{"formula": "Tl2Hg3Se3S", "sg": "C2", "xc": "HSE", "theoretical band gap [eV]": 1.93}
{"formula": "Co2O5P", "sg": "C2/c", "xc": "r2SCAN+rVV10", "theoretical band gap [eV]": 0.39}
{"formula": "HgTa2O6", "sg": "P-31m", "xc": "HSE", "theoretical band gap [eV]": 3.58}
{"formula": "BrClZr", "sg": "Pnma", "xc": "r2SCAN+rVV10", "theoretical band gap [eV]": 0.65}
{"formula": "F6HgPdTl2", "sg": "Fm-3m", "xc": "r²SCAN", "theoretical band gap [eV]": 0.72}
{"formula": "INaO3", "sg": "Pc", "xc": "r2SCAN+rVV10", "theoretical band gap [eV]": 3.42}
{"formula": "BiSnSbO6", "sg": "P312", "xc": "HSE", "theoretical band gap [eV]": 3.45, "lab value": "BiSnSbO6 (cubic pyrochlore, Fd-3m): band gap = 2.83 eV (powder, UV-vis diffuse reflectance)"}
{"formula": "Bi2OSe2", "sg": "P2_1/c", "xc": "HSE", "theoretical band gap [eV]": 1.62}